Simulation summary

* La₃SnO in Pm3̄m, no. 221, -1.6% biaxial strain in the (001) plane: HSE calculated band gap 0.00 eV
* MgZn₄SSe₄ in R3m, no. 160: PET-OMat-S (machine-learned potential) (remark: without LO-TO splitting) ω_max(Γ) 326 cm-1
* Cd2MgZn3S2Se4 in P1: GGA-PBEsol volume per atom 23.6 A^3/atom
* BeHgGeTe4 in I-4: HISS θD from elastic constants 202.9 K
* InGa₃As₄ in Pmm2, no. 25: r²SCAN volume per atom 24.1 A^3/atom
* hcp gold in P6₃/mmc, no. 194, started as hcp: GW (G0W0 from PBE) density of states N(E) averaged over approximately EF ± 0.2 eV 0.283 states/eV per atom, Fermi velocity averaged over the Fermi surface 13.73 10⁵ m/s
* diniobium nitride in Pnnm, no. 58: r2SCAN+SOC volume per atom 13.5 A^3/atom
* Hg₂GeO₄ in Fddd, no. 70: PET-OMat-S (machine-learned potential) orientation-averaged phonon thermal conductivity at room temperature 1.927 W m⁻¹ K⁻¹, mean phonon thermal conductivity κph at room temperature, excluding phonon-isotope scattering 1.935 W m⁻¹ K⁻¹
* CsNaSe in P6̄m2, no. 187: GGA-PBEsol calculated Eg^dir 1.655 eV
* Ti₃GaB₄ in Pmmm, no. 47: r²SCAN electron-phonon coupling constant λ 0.268, electron mean free path at room temperature 8.466 nm
* HfSe in I41md, on the lattice of HfS: optB86b-vdW lowest optical phonon frequency at Γ (imaginary shown as negative) 127.3 cm-1
* thallium(I) iodate in R3m, no. 160: HSE lowest optical phonon frequency at Γ (imaginary shown as negative) 39.64 cm-1
* Ag₂InGaO₄ in P3̄m1, no. 164: r²SCAN calculated Eg^dir 1.711 eV
* Sr2GeO4 in Ama2, -2% biaxial strain in the (010) plane: SevenNet-l3i5 (machine-learned potential) volume per atom 15.9 A^3/atom
* moncheite (platinum ditelluride), -0.5% uniaxial strain along [11-20]: DFT-LDA (remark: without LO-TO splitting) ω_max(Γ) 173 cm-1
* Pd4CuAuSn4 in C2/m: MACE-MPA-0 (machine-learned potential) formation energy per atom -0.37 eV/atom
* Tl₂SiCl₆ in Fm3̄m, no. 225: DFT-LDA stiffness matrix element C44 18.21 GPa, Voigt-Reuss-Hill Poisson ratio ν_VRH 0.286, longitudinal sound speed in the polycrystalline material 2.936 km/s, vt (polycrystal) 1.608 km/s, θD from elastic constants 188.8 K
* BaAu₂SnSe₄ in I222, no. 23: GGA-PBEsol (remark: without LO-TO splitting) ω_max(Γ) 226 cm-1
* cassiterite (tin dioxide): TASK calculated Eg^dir 2.803 eV; vs experiment: band gap = 3.6 eV (300 K, optical)
* In₄BAs₄Sb in R3m, no. 160, at 3 GPa: rVV10 (remark: doubtful) density of states N(E) averaged over approximately EF ± 0.2 eV 0.107 states/eV per atom
* xenotime-type lutetium phosphate, at 4 GPa: LAK calculated band gap 7.16 eV; vs experiment: LuPO4 (I41/amd) at ambient pressure: band gap = 8.27 eV (approximate)
* La₂InTe in P4/mmm, no. 123: HISS (remark: without LO-TO splitting) ω_max(Γ) 139 cm-1
* SrSb in P6₃/mmc, no. 194: TM formation energy per atom -0.96 eV/atom
* Cs2PbZn2Te4 in C2/m: TASK calculated band gap 1.49 eV